Computed values

r²SCAN run on GaAl4P2Sb3 (010) surface (space group Cm, No. 8), t_film = 4.2 Å finished: electron affinity χ = 3.63 eV
PBEsol+D3(BJ) run on MgZnS2 (space group Pnma), (001) surface, 13.7 Å film finished: electron affinity χ = 3.60 eV
r²SCAN run on InAl3Sb4 (010) surface (space group Cm, No. 8), t_film = 11.1 Å finished: electron affinity χ = 4.15 eV
MS0 run on In3Al2P5 (100) surface (space group C2, No. 5), t_film = 13.5 Å finished: electron affinity χ = 4.04 eV
r²SCAN run on diaspore-type HGaO2 (010) surface, t_film = 4.5 Å finished: electron affinity χ = 5.33 eV
DFT-LDA run on anti-B-sesquioxide-type Mg3N2 (100) surface, t_film = 15.3 Å finished: electron affinity χ = 3.65 eV
GGA-PBEsol run on KTcO3 (001) surface (space group P2_1/m, No. 11), t_film = 6.5 Å finished: electron affinity χ = 2.52 eV
MGGAC run on BaTiS4 (space group C2/c), (110) surface, 12.7 Å film finished: electron affinity χ = 3.48 eV
PBEsol+D3(BJ) run on KO (110) surface (space group Cmce, No. 64), t_film = 4.8 Å finished: electron affinity χ = 0.93 eV
r²SCAN run on InMnI3, (110)-oriented film, slab thickness of about 8 Å, surface indexed in the ordered cell (remark: not the ground state) finished: electron affinity χ = 4.01 eV
r²SCAN+rVV10 run on AsP3 (space group Cm, No. 8), atomically thin sheet, 4 ML (remark: doubtful) finished: electron affinity χ = 5.17 eV
HSE run on Ga2Ti2O7 (space group P21/c), (010) surface, 4.9 Å film finished: electron affinity χ = 3.54 eV
GGA-PBEsol run on Ga4AlN2P3 (11-20) surface (space group R3m, No. 160), t_film = 5.4 Å finished: electron affinity χ = 4.58 eV
HSEsol run on K2LiInAs2 (110) surface (space group Cmce, No. 64), t_film = 9.9 Å finished: electron affinity χ = 2.50 eV
SG4 run on RbKAg2Te2 (11-20) surface (space group P-3m1, No. 164), t_film = 7.1 Å finished: electron affinity χ = 2.82 eV
HSE run on PbTe2 (010) surface (space group Pnnm, No. 58), t_film = 11.8 Å finished: electron affinity χ = 4.01 eV
HISS+SOC run on KLi2Sb (space group Pmmn), (010) surface, 14.0 Å film finished: electron affinity χ = 1.69 eV
EV93 run on GeS (space group P3m1, No. 156), atomically thin sheet, 2 ML (remark: doubtful) finished: electron affinity χ = 4.47 eV [experiment: GeS (Pnma): electron affinity = 4.11 eV (photoemission ionisation energy minus band gap)]
LAK run on BiSbSe2Te (space group P2_1/m, No. 11), atomically thin sheet, layer number N = 1 finished: electron affinity χ = 4.50 eV
r²SCAN+SOC run on Li3Ba2NbN4 (001) surface (space group C2/c, No. 15), t_film = 14.3 Å finished: electron affinity χ = 1.06 eV
HISS run on K2AgAuS2 (space group C2/m), (010) surface, 6.3 Å film finished: electron affinity χ = 2.18 eV
HSE run on Fr2NbSeBr5 (space group I4mm), (100) surface, 11.3 Å film finished: electron affinity χ = 4.32 eV
PBEsol+D3(BJ) run on BaH2TeO2F4 (space group Pmn21), (100) surface, 16.4 Å film finished: electron affinity χ = 2.07 eV
HSE run on MgPbSe2 (space group R3m), (11-20) surface, 10.0 Å film finished: electron affinity χ = 2.91 eV
GGA-PBEsol run on BaSn2O3 (space group C2/c), (110) surface, 10.0 Å film finished: electron affinity χ = 3.44 eV
HSE06@PBE run on rhombohedral KO3I (11-20) surface, t_film = 9.2 Å finished: electron affinity χ = 2.59 eV
GGA-PBEsol run on AsO2, atomically thin sheet finished: electron affinity χ = 5.17 eV
HSEsol run on FrAsH (010) surface (space group C2/m, No. 12), t_film = 5.7 Å finished: electron affinity χ = 0.86 eV
r²SCAN run on CdHg4Se2Te3 (space group R3m), (11-20) surface, 9.0 Å film (remark: doubtful: the cells may differ in a second way, such as a distortion that only some of them made, so their differences needn't come from the stated change) finished: electron affinity χ = 4.34 eV
r²SCAN+rVV10 run on TlCdSbBr6 (11-20) surface (space group P312, No. 149), t_film = 10.7 Å finished: electron affinity χ = 3.93 eV
HSE run on AcOBr (100) surface (space group P4/nmm, No. 129), t_film = 4.3 Å finished: electron affinity χ = 2.16 eV
DFT-LDA run on Sn3S4Se2 (space group R3, No. 146), atomically thin sheet, 2 ML (remark: doubtful) finished: electron affinity χ = 5.35 eV